Computed values

[rev-vdW-DF2] Pt₂Re₂Se₅Te₃ (P3m1): formation energy = 0.0 eV per atom
[PET-OMat-S (machine-learned potential)] FeTa₂Ga₂ (P4/mbm): lowest optical phonon at the zone centre (negative if imaginary) = -91.24 cm⁻¹
[r2SCAN] NbCu3Al2 (P63/mmc): volume = 14 Å³ per atom
[r2SCAN] SrCoPdO₆ (P3̄1m), -1% uniaxial strain along [0001]: volume = 13 Å³ per atom
[r2SCAN] PbVO₃ (P2₁/m), no spin: energy relative to the ferromagnetic start = 547.4 meV per V atom
[PBEsol] MnSe (P6₃/mmc) (remark: doubtful): volume = 18 Å³ per atom; vs experiment: MnSe (P63mc): volume 24.70 Å³/atom (diffraction)
[MACE-MPA-0 (machine-learned potential)] Sc₂SbTe (R3̄m): lowest optical phonon at the zone centre (negative if imaginary) = 107.7 cm⁻¹
[rVV10] C₆H₅IN₂ (P1̄), at 4 GPa: electron effective mass = 1.19 electron masses
[r2SCAN+rVV10] Fe₃S₄ (R3̄m) (remark: doubtful): volume = 15 Å³ per atom; vs experiment: volume 17.13 Å³/atom (diffraction)
[mBEEF] Cs₂SrSnGeSe₄ (Cm): electron effective mass = 0.46 electron masses
[CHGNet 0.3.0 (machine-learned potential)] Sr₂HfFeO₆ (Fm3̄m): shear modulus (Hill average) = 47.51 GPa, Young's modulus (Hill average) = 125.9 GPa, elastic constant C11 = 172.0 GPa, elastic constant C12 = 93.39 GPa, elastic constant C44 = 53.94 GPa, Poisson's ratio (Hill average) = 0.325
[PBEsol] AgYTe₂ (I4̄2d): volume = 36 Å³ per atom